| crystal | space group | system | theory | result | measured |
|---|---|---|---|---|---|
| CrAuF<sub>6</sub> | R-3, no. 148 | - | r2SCAN | unit cell dimension a 4.983 angstrom; lattice parameter c 13.96 angstrom | - |
| CuGeAsSe | R3m, no. 160 | - | r2SCAN | unit cell dimension a 3.949 angstrom; lattice parameter c 19.32 angstrom | - |
| Nb<sub>3</sub>Si<sub>2</sub> | P4/mbm, no. 127 | Pb atom occupying a Nb lattice site (6-fold site), substitution level 1/18 | r2SCAN | unit cell dimension a 6.759 angstrom; lattice parameter c 3.553 angstrom; average distance from the impurity site to the 6 nearest atoms 2.807 angstrom; relative variation of the volume per atom 2.178 % | - |
| AgHgSBr | Pmma, no. 51 | - | r2SCAN | unit cell dimension a 9.634 angstrom; lattice parameter b 4.669 angstrom; lattice parameter c 9.669 angstrom | a = 9.648, b = 4.661, c = 9.426 Å (on the paper's own axes) |
| CaGe2O5 | Pbam | V substituting for Ge (6-fold site), 1 in 8 | r2SCAN | unit cell dimension a 7.339 angstrom; lattice parameter b 8.282 angstrom; lattice parameter c 5.752 angstrom; average distance from the impurity site to the 6 nearest atoms 1.930 angstrom; relative variation of the volume per atom 0.706 % | - |
| Ga<sub>6</sub>P<sub>5</sub>As | P-4m2, no. 115 | - | r2SCAN | unit cell dimension a 3.881 angstrom; lattice parameter c 16.44 angstrom | - |
| V<sub>4</sub>AlC<sub>2</sub>P | P-6m2, no. 187 | N atom occupying a C lattice site, substitution level 1/8 | r2SCAN | unit cell dimension a 2.970 angstrom; lattice parameter c 11.97 angstrom; average distance from the impurity site to the 6 nearest atoms 2.028 angstrom; relative variation of the volume per atom -0.202 % | - |
| YRh<sub>3</sub>P | I4mm, no. 107 | Ag atom occupying a Rh lattice site (12-fold site), substitution level 1/15 | r2SCAN | unit cell dimension a 3.978 angstrom; lattice parameter c 10.45 angstrom; average distance from the impurity site to the 2 nearest atoms 2.537 angstrom; relative variation of the volume per atom 1.222 % | - |
| In<sub>5</sub>As<sub>3</sub>S<sub>3</sub> | Pm, no. 6 | Cl atom occupying a S lattice site (2-fold site), substitution level 1/9 | r2SCAN | unit cell dimension a 4.233 angstrom; lattice parameter b 12.55 angstrom; lattice parameter c 6.027 angstrom; average distance from the impurity site to the 2 nearest atoms 2.538 angstrom; relative variation of the volume per atom 1.710 % | - |
| NbVCu<sub>2</sub>Ge<sub>4</sub> | P4mm, no. 99 | Mo atom occupying a vanadium lattice site, substitution level 1/4 | r2SCAN | unit cell dimension a 3.643 angstrom; lattice parameter c 8.807 angstrom; average distance from the impurity site to the 12 nearest atoms 2.785 angstrom; relative variation of the volume per atom 0.470 % | - |
| MgH4O2At2 | C2/m | - | r2SCAN | unit cell dimension a 8.669 angstrom; lattice parameter b 9.365 angstrom; lattice parameter c 4.362 angstrom | - |
| SnSb<sub>2</sub>Te<sub>4</sub> | R-3m, no. 166 | Lu atom occupying a Sb lattice site, substitution level 1/8 | r²SCAN+rVV10 | unit cell dimension a 4.332 angstrom; lattice parameter c 42.27 angstrom; average distance from the impurity site to the 6 nearest atoms 3.038 angstrom; relative variation of the volume per atom 0.405 % | - |
| Ir3RhAl6 | P3m1 | - | r2SCAN | unit cell dimension a 4.171 angstrom; lattice parameter c 10.25 angstrom | - |
| Ti<sub>2</sub>Sn<sub>3</sub>S<sub>4</sub>Se<sub>6</sub> | P1, no. 1 | - | rVV10 | unit cell dimension a 3.737 angstrom; lattice parameter b 8.941 angstrom; lattice parameter c 11.47 angstrom | - |
| V<sub>8</sub>SO<sub>15</sub> | Imm2, no. 44 | - | PBEsol | unit cell dimension a 6.360 angstrom; lattice parameter b 11.41 angstrom; lattice parameter c 6.677 angstrom | - |
| disodium cyanamide (Na<sub>2</sub>CN<sub>2</sub>) | C2/m, no. 12 | - | HSE06 | unit cell dimension a 5.014 angstrom; lattice parameter b 4.984 angstrom; lattice parameter c 5.610 angstrom; density 2.182 g/cm^3; mean distance to the closest neighbouring atom 1.699 angstrom; angle β between the conventional lattice vectors a and c 111.0 ° | - |
| NiC<sub>4</sub>N<sub>2</sub>H<sub>8</sub>O<sub>4</sub> | C2/m, no. 12 | F atom occupying an O lattice site, substitution level 1/8 | r²SCAN+rVV10 | unit cell dimension a 7.464 angstrom; lattice parameter b 8.223 angstrom; lattice parameter c 5.396 angstrom; mean shortest interatomic distance from the doping site 1.416 angstrom; relative variation of the volume per atom 0.457 % | - |
| CuIn<sub>2</sub>Bi<sub>2</sub> | C2/c, no. 15 | Mg atom occupying an In lattice site, substitution level 1/12 | PBEsol | unit cell dimension a 6.433 angstrom; lattice parameter b 12.10 angstrom; lattice parameter c 6.337 angstrom; average distance from the impurity site to the 9 nearest atoms 3.090 angstrom; relative variation of the volume per atom -0.276 % | - |
| HfZrTaS<sub>6</sub> | - | Br atom occupying a S lattice site (next to 1 Hf and 2 Zr) in a sheet, substitution level 1/18 | r2SCAN | unit cell dimension a 3.558 angstrom; lattice parameter b 18.64 angstrom; thickness excluding van der Waals radii 3.250 angstrom; average distance from the impurity site to the 3 nearest atoms 2.830 angstrom | - |
| YPtAs | P6<sub>3</sub>/mmc, no. 194 | - | r2SCAN | unit cell dimension a 4.267 angstrom; lattice parameter c 15.37 angstrom | a = 4.25, c = 15.165 Å (AlB2-derivative) |
| Fe<sub>3</sub>Ni<sub>5</sub> | R3m, no. 160 | - | PBEsol | unit cell dimension a 2.464 angstrom; lattice parameter c 48.74 angstrom; density 8.959 g/cm^3; mean distance to the closest neighbouring atom 2.459 angstrom; minimum interatomic distance 2.448 angstrom | - |
| In<sub>2</sub>Ga<sub>4</sub>AlSb<sub>7</sub> | Imm2, no. 44 | - | r2SCAN | unit cell dimension a 4.426 angstrom; lattice parameter b 31.05 angstrom; lattice parameter c 6.246 angstrom | - |
| In<sub>2</sub>AlBSb<sub>4</sub> | Pmm2, no. 25 | Zn atom occupying an In lattice site, substitution level 1/8 | r2SCAN | unit cell dimension a 4.254 angstrom; lattice parameter b 8.585 angstrom; lattice parameter c 6.232 angstrom; average distance from the impurity site to the 4 nearest atoms 2.621 angstrom; relative variation of the volume per atom -1.802 % | - |
| 3R-copper gallium oxide | - | Ru atom occupying a Ga lattice site, doped with 14.3% ruthenium | HSE06 | unit cell dimension a 3.009 angstrom; lattice parameter c 17.12 angstrom; average distance from the impurity site to the 6 nearest atoms 2.052 angstrom; relative variation of the volume per atom 1.388 % | - |